DFT results

crystal & space group & system & theory & remark & result & measured \\
\hline
Na5AuCl4 & C2/m & - & WC & doubtful & direction-averaged hole mass m$_h$ (harmonic mean) 0.981 m₀ & - \\
PtCu$_2$Al$_4$ & C2/m & - & r²SCAN & - & mass per unit volume 7.262 g cm⁻³; mean nearest-neighbour distance 2.570 Å; length of lattice vector a 8.476 Å; unit cell dimension b 2.857 Å; unit-cell edge length c 8.152 Å; β angle of the conventional unit cell 94.98 deg & - \\
CdSnP$_2$ chalcopyrite & - & (100) plane strained biaxially by -2% & r²SCAN & - & theoretical lowest direct band-gap energy E$_{dir}$ 0.828 eV & unstrained CdSnP2 (I-42d): band gap 1.16 eV (300 K, reflectance spectra) \\
orthorhombic InVO$_4$ & - & - & HSE & - & distance from indium to the furthest atom in its first coordination sphere 2.184 Å & - \\
KCu$_2$PSe$_4$ & I222 & - & GGA-PBEsol & - & E$_{form}$ -0.32 eV/atom & - \\
Co$_4$Zn & I4/m & parallel spin alignment & GGA-PBEsol & - & magnetic moment 1.19 μB per atom & - \\
AgCuPS$_4$ & I$\bar{4}$ & - & SCAN+rVV10 & doubtful: it includes the strain energy of another functional's geometry & E$_{form}$ -0.30 eV/atom & - \\
ordered Ba$_{0.75}$Sr$_{0.25}$Mg & P4/mmm & - & GGA-PBEsol & - & E$_{form}$ -0.06 eV/atom & - \\
CdI2-type VTe$_2$ & - & under biaxial strain of +3% in the (0001) plane, other dimensions fixed & LDA+SOC & - & theoretical energy gap 0.00 eV & - \\
Mg3La4Ag & P4/mmm & - & r²SCAN & - & E$_{form}$ -0.17 eV/atom & - \\
Mg$_3$HfIr$_8$ & P3m1 & - & MACE-MPA-0 (machine-learned potential) & - & polycrystalline shear modulus in the Voigt-Reuss-Hill approximation 48.51 GPa; polycrystalline Young's modulus (Hill) 135.2 GPa; elastic stiffness constant C$_{11}$ 309.5 GPa; elastic stiffness constant C$_{12}$ 173.9 GPa; elastic stiffness constant C$_{13}$ 159.6 GPa; elastic stiffness constant C$_{33}$ 306.8 GPa & - \\
C$_7$H$_8$P$_2$O$_2$ & P$\bar{1}$ & - & HSE06+D3(BJ) & - & theoretical energy gap 1.80 eV & - \\
Mo$_3$MnAl$_2$C$_2$ & P3m1 & - & PET-OMat-S (machine-learned potential) & - & polycrystalline shear modulus in the Voigt-Reuss-Hill approximation 93.80 GPa; polycrystalline Young's modulus (Hill) 238.5 GPa; elastic stiffness constant C$_{11}$ 280.6 GPa; elastic stiffness constant C$_{12}$ 83.70 GPa; elastic stiffness constant C$_{13}$ 140.5 GPa; elastic stiffness constant C$_{33}$ 282.2 GPa & - \\
SbAs & C2/c & - & rev-vdW-DF2 & - & mean atomic volume 27.0 Å^3/atom & SbAs (R-3m): volume 25.35 Å³/atom (diffraction) \\
Mn$_2$FeCoNi$_2$ & P3m1 & - & DFT-LDA & - & electronic density of states near the Fermi level (within about 0.2 eV) 1.594 states/eV per atom; spin polarisation near the Fermi level -21.47 %; maximum local spin moment 2.975 μB & - \\
ordered Zr$_{0.75}$Ti$_{0.25}$O$_2$ & I$\bar{4}$2m & under biaxial strain of +1.6% in the (001) plane, other dimensions fixed & GW (G0W0 from r2SCAN) & - & theoretical energy gap 5.21 eV & - \\
NbSnPt2S8 & P2/m & - & r2SCAN+rVV10 & - & E$_{form}$ -0.68 eV/atom & - \\
RbLaSe$_2$ & R$\bar{3}$m & - & SCAN & - & electron effective mass m* 0.62 m₀ & - \\
W$_2$Mo$_2$CrN$_5$ & P$\bar{6}$m2 & P3m1 ordered phase, 18% dissimilar pairs & PET-OMat-S (machine-learned potential) & - & configurational energy relative to the ordered P3m1 structure containing 9% unlike pairs 4.881 meV per atom & - \\
FeCuSi & Cmcm & - & GGA-PBEsol & - & E$_{form}$ -0.17 eV/atom & - \\
SrTa$_2$O$_6$ & P4/mmm & (001) plane strained biaxially by +2% & MN12-L & - & theoretical energy gap 2.82 eV & unstrained SrTa2O6 (orthorhombic, Pnma): band gap 4.4 eV \\
ZrCu$_2$Pb & P6$_3$/mmc & - & GGA-PBEsol & - & theoretical energy gap 0.00 eV & - \\
Ti3VCr2N2 & P-3m1 & - & GGA-PBEsol & - & mean atomic volume 11.5 Å^3/atom & - \\
RuIn$_3$ & P4$_2$/mnm & - & r2SCAN+rVV10 & - & mean atomic volume 22.2 Å^3/atom & - \\